First-principles data

crystal, space group, system, experiment, method, remark, ionization potential [eV]
zinc-blende SnGe, -, "(110) surface plane, H-terminated 6.5 Å slab", -, PBE+SOC, -, 4.59
α-CuGaO2, -, "(11-20) surface plane, 8.9 Å thin film", -, GGA-PBEsol, -, 4.79
claudetite (As2O3), P2_1/c, "sheet, thickness 1 layer", -, r2SCAN+rVV10, -, 6.38
2H-WS2, P63/mmc, "sheet, 3 layers", "WS2 (R3m): ionisation energy = 5.74 eV (film, 1 layer)", HSE06@PBE, -, 5.41
zinc-blende GaAs, F-43m, "(110) surface, 10.0 Å film", ionisation energy = 5.56 eV ((110) face), GGA-PBEsol, -, 4.95
In3AsSb2, Imm2, "(010) surface plane, 20.7 Å thin film", -, PBE+D3, -, 4.50
HgGeBr6, -, sheet, -, HSE06@PBE, -, 7.56
2H-SnS2, P-3m1, "sheet, 2 layers", "SnS2 (P-3m1): ionisation energy = 6.44 eV (single crystal, 300 K, slight surface contamination, possible band bending, XPS)", PBE+D3(BJ), -, 6.73
InGaPAs, P3m1, "(11-20) surface, 6.1 Å film", -, GGA-PBEsol, -, 5.31
ZrSSe, P3m1, "sheet, thickness 1 layer", -, LDA, doubtful, 6.01
AlAs, -, "(110) film, ~14 Å thick, outermost As replaced by P", -, GGA-PBEsol, -, 5.40
tetragonal TlInSe2, -, "(101) surface plane, 10.4 Å thin film", -, GGA-PBE, -, 4.75
InScO3, C2/m, "(100) surface plane, 23.0 Å thin film", -, LDA, -, 6.52
HfPtGe2, Pmn21, "(100) surface, 3.8 Å film", -, GGA-PBEsol, -, 4.22
tetragonal HfO2, -, "(100) surface plane, 7.1 Å thin film", -, GGA-PBE, -, 5.93
NaLiGa2Te4, I-4, "(100) surface plane, 10.1 Å thin film", -, GGA-PBEsol, -, 5.26